Calculated properties

DFT-PBEsol gives orthorhombic Mg4S2SeTe (space group No. 65) a calculated density of 3.769 g cm⁻³, an average nearest-neighbor distance of 2.693 angstrom, an a of 7.719 angstrom, a cell length b of 10.88 angstrom, a c of 3.860 angstrom and a ⟨d⟩ from the Mg site to its 6 NNs of 2.727 angstrom.
DFT-PBE gives a 2D sheet of PbHfNP (both in-plane lattice constants changed by +1.5%) an average nearest-neighbor distance of 2.420 angstrom, a vertical distance between the top and bottom atoms of 4.208 angstrom, a minimum first-shell distance around P of 2.708 angstrom and a maximum distance from P to its first-shell neighbors of 2.851 angstrom.
GFN1-xTB (tight binding) predicts that W3MoSe8 (space group Pmm2) (+2.4% uniaxial strain along [010]) has an energy relative to the unstrained structure of 2.245 meV/atom and a tension-positive uniaxial stress of 1.447 GPa.
DFT-r2SCAN gives tetragonal SnGe4Te5 (space group No. 139) (remark: doubtful: it includes the strain energy of another functional's geometry) an E_form of -0.03 eV/atom.
DFT-r2SCAN gives tetragonal TiTaNbC3 (titanium tantalum niobium carbide) (space group No. 107) (+1.6% (001) biaxial strain) an atomic volume of 11.2 Å^3/atom.
RPBE predicts that trigonal Hf2ZrMoN4 (hafnium zirconium molybdenum nitride) (space group No. 156) (pressurized to 5 GPa) has a computed energy gap of 0.00 eV.
DFT-PBE gives monoclinic PtPd2NiSi4 (platinum palladium nickel silicide) (space group No. 6) (+1.5% [010] uniaxial strain) an atomic volume of 14.5 Å^3/atom.
PBE+D3(BJ) predicts that rhombohedral AuAlPBr (space group No. 160) has an a of 3.734 angstrom, a c of 19.99 angstrom, a calculated density of 6.907 g cm⁻³ and an average nearest-neighbor distance of 2.551 angstrom.
DFT-PBE predicts that trigonal Al2NP (space group No. 156) (-3% (0001) biaxial strain) has an energy relative to the unstrained structure of 19.54 meV/atom and a mean in-plane normal stress in the tension-positive convention of -7.272 GPa.
PET-OMAD-S (machine-learned potential) predicts that orthorhombic NbTi3Si2Ge2 (space group No. 25) has an atomic volume of 15.3 Å^3/atom.
CHGNet 0.3.0 (machine-learned potential) gives rhombohedral Mg5Zn2O7 (magnesium zinc oxide) (space group No. 166) (uniaxial ε_[11-20] = -2.25%, ε⊥ = 0) an energy relative to the unstrained structure of 3.855 meV/atom and a tension-positive uniaxial stress of -5.805 GPa.
DFT (LDA) gives orthorhombic intermetallic SnAl2 (space group No. 71) a DOS within ~0.2 eV of EF of 0.454 states/eV per atom and an average vF of 13.76 10⁵ m/s.
DFT-r2SCAN gives monoclinic InGaAl2O6 (indium gallium aluminum oxide) (space group No. 8) a computed energy gap of 3.31 eV.
HSE06@PBE gives monoclinic Zn6WTeN8 (space group No. 6) (-1.2% [001] uniaxial strain) a computed smallest direct gap of 2.744 eV.
DFT-PBEsol gives monoclinic Ga3AlO6 (gallium aluminum oxide) (space group No. 8) (+2.4% [100] uniaxial strain) an energy relative to the unstrained structure of 2.653 meV/atom and a tension-positive uniaxial stress of 3.731 GPa.
DFT-PBE gives monoclinic intermetallic Au6In4SnBi (space group No. 12) (-1.2% (010) biaxial strain) a maximum distance from Au to its first-shell neighbors of 3.215 angstrom and a strain component in the direction normal to (010) of 1.272 %.
DFT-PBE gives orthorhombic VSe (vanadium selenide) (space group No. 63) (pressurized to 4 GPa) a largest local spin magnetic moment μ_spin of 1.964 μB.
DFT-PBE predicts that monoclinic In6Se7 (indium selenide) (space group No. 11) (remark: doubtful: it includes the strain energy of another functional's geometry) has an E_form of -0.45 eV/atom.
PET-MAD-S 1.6 (machine-learned potential) predicts that orthorhombic CdGeAs2 (space group No. 39) (+0.8% (100) biaxial strain) has an energy relative to the unstrained structure of 1.161 meV/atom and a mean in-plane normal stress in the tension-positive convention of 0.886 GPa.
PBE+D3 predicts that β-Mg3As2 has a lowest ω_opt(Γ) (< 0 if imaginary) of 109.4 cm^-1.
As measured, KMnBi (P4/nmm) has a = 4.723 Å (powder, 8.5 K, neutron diffraction). DFT-PBEsol predicts that tetragonal intermetallic KMnBi (space group No. 129) has a calculated density of 5.697 g cm⁻³, an average nearest-neighbor distance of 3.034 angstrom, an a of 4.612 angstrom, a c of 8.306 angstrom and a ⟨d⟩ from the Bi site to its 4 NNs of 2.803 angstrom.
DFT-PBE gives tetragonal Cu3Te2 (copper telluride) (space group No. 99) (+3% (001) biaxial strain) a DOS within ~0.2 eV of EF of 0.438 states/eV per atom.
PET-OMat-S (machine-learned potential) gives hexagonal Co4InGe (cobalt indium germanide) (space group No. 187) an E_form of 0.16 eV/atom.
PET-OMat-S+D3(BJ) (machine-learned potential) predicts that hexagonal WS2 (tungsten sulfide) (space group No. 194) (uniaxial ε_[1-100] = +4.5%, ε⊥ = 0) has a lowest ω_opt(Γ) (< 0 if imaginary) of 18.63 cm^-1.
In the lab, Zn0.75Mg0.25S (alloy, P63mc) shows a band gap of 3.95 eV (film, 300 K, optical transmission). DFT-PBE predicts that MgZn3S4 (space group P3m1) (+3% biaxial strain in the (0001) plane) has a computed energy gap of 1.93 eV.
DFT-PBE gives hexagonal InPbSi (indium lead silicide) (space group No. 194) an E_form of 0.38 eV/atom.
DFT (LDA) predicts that monoclinic SnSi9C2 (space group No. 8) (-1% [010] uniaxial strain) has a DOS within ~0.4 eV of EF of 0.135 states/eV per atom and a tension-positive uniaxial stress of -1.353 GPa.
DFT-PBE predicts that a 2D sheet of GaS (gallium sulfide) (remark: without LO-TO splitting) has a highest Γ-point phonon frequency of 348 cm^-1.
When unstrained NbBr4 (C2/m) is measured, the volume is 28.93 Å³/atom (298 K, diffraction). rev-vdW-DF2 predicts that monoclinic NbBr4 (niobium bromide) (space group No. 12) (+1.5% (100) biaxial strain) has an atomic volume of 29.3 Å^3/atom.
DFT-PBEsol gives LuTaPtZn (space group P4mm) an E_form of -0.40 eV/atom.
DFT-PBE gives cubic HfTa3C4 (hafnium tantalum carbide) (space group No. 221) (pressurized to 2.5 GPa) (remark: without LO-TO splitting) a highest Γ-point phonon frequency of 664 cm^-1.
MACE-MPA-0 (machine-learned potential) predicts that rhombohedral TiSiC2 (space group No. 160) (remark: without LO-TO splitting) has a highest Γ-point phonon frequency of 615 cm^-1.